Calculated properties

Compound  Symmetry  Case  Theory  Calculated smallest direct gap [eV]  experimental value
AlB3N4  Cm  +1.6% uniaxial strain along [100]  RS-DDH  4.774  -
triclinic AlTlHgSeTe₃  P1  -  HSE06  1.178  -
orthorhombic BN  Fmm2  (010)-plane biaxial strain: -2%  non-SCC DFTB+LJ (tight binding)  3.906  BN (hexagonal (layered), P63/mmc): smallest direct gap 6.42 eV (film, 300 K, photocurrent excitation spectroscopy)
orthorhombic Ga₃AlP₄ (gallium aluminum phosphide)  Pmm2  -  BEEF-vdW  1.835  -